At the AM05 level, the (010) surface of Ba2BiTaO6 (C2/m) (6.0 Å film) shows a calculated energy band gap of 3.16 eV. As measured, Ba2BiTaO6 (R-3) has a band gap of 3.2 eV (film, 40 nm, optical absorption). According to HSE06@PBE, a (110)-oriented surface of cubic AlN (F-43m, #216) (7.7 Å film) has a calculated energy band gap of 3.57 eV. When bulk AlN (zinc blende, F-43m) is measured, the band gap is 5.34 eV (indirect). At the r²SCAN level, a (001)-oriented surface of orthorhombic lanthanum titanium germanide (LaTiGe2) (Cmcm, #63) (6.2 Å film) shows a calculated energy band gap of 0.00 eV. According to r2SCAN+rVV10, a (001)-oriented surface of orthorhombic zirconium ruthenium phosphide (ZrRuP) (Pnma, #62) (3.6 Å film) has a calculated energy band gap of 0.00 eV. When bulk ZrRuP (Pnma) is measured, the band gap is 0 eV (a metal, no gap). According to HSE06@PBE, a (110)-oriented surface of gallium arsenide (GaAs) (12.1 Å film) has a calculated energy band gap of 1.50 eV. Experiment gives bulk GaAs (zincblende, F-43m) a band gap of 1.43 eV. At the LDA (VWN) level, tetragonal Ag2NiSn intermetallic (P4/nmm, #129) shows a calculated energy band gap of 0.00 eV. According to HSE06, rhombohedral indium sulfide (In2S3) (R-3, #148) has a calculated energy band gap of 1.70 eV. Measurements on In2S3 (beta, tetragonal, I41/amd) find a band gap of 2.0 eV (single crystal, optical absorption). According to LDA, matteuccite (NaH3SO5) has a calculated energy band gap of 5.40 eV. According to LDA+SOC, orthorhombic niobium molybdenum tungsten selenide (NbMoW2Se8) (Pmm2, #25) has a calculated energy band gap of 0.00 eV. At the rev-vdW-DF2 level, a free-standing 2D crystal of 3R-NbS2 (2 layers) shows a calculated energy band gap of 0.00 eV. As measured, bulk NbS2 (P63/mmc) has a band gap of 0 eV (a metal, no gap). At the HSE06 level, a (11-20)-oriented surface of trigonal Al2BAs3 (P3m1, #156) (5.8 Å film) (remark: doubtful: the step to a band edge, which was taken from another method's bands, may not hold here) shows a calculated energy band gap of 0.75 eV. At the GW (G0W0 from PBEsol) level, monoclinic In2Ge2O7 shows a calculated energy band gap of 4.04 eV. Experiment gives it a band gap of 4.43 eV.